Calculated properties

Within DFT-PBE, WReSe4 (tungsten rhenium selenide) [P-6m2] is found to have a density of states within about 0.2 eV of the Fermi level of 0.530 states/eV per atom, a spin polarisation near the Fermi level of 16.85 % and a largest spin moment on one atom of 0.416 μB.
GaAl2As3 (gallium aluminum arsenide) [P3m1] (ε_biax = -1.2% in the (0001) plane) was studied in DFT-HSE06, where its theoretical smallest direct gap equals 2.112 eV.
HfPtS4 (hafnium platinum sulfide) [P2/m] was studied in PBE0+D3(BJ), where its theoretical smallest direct gap equals 2.535 eV.
W3MoS8 (tungsten molybdenum sulfide) [Imm2] (uniaxially strained by +2% along [100]) was studied in GFN1-xTB (tight binding), where its theoretical smallest direct gap equals 1.652 eV. Measurements on Mo0.25W0.75S2 (alloy, P63/mmc) find a band gap of 2.27 eV (1 layer, 300 K, scanning tunnelling spectroscopy).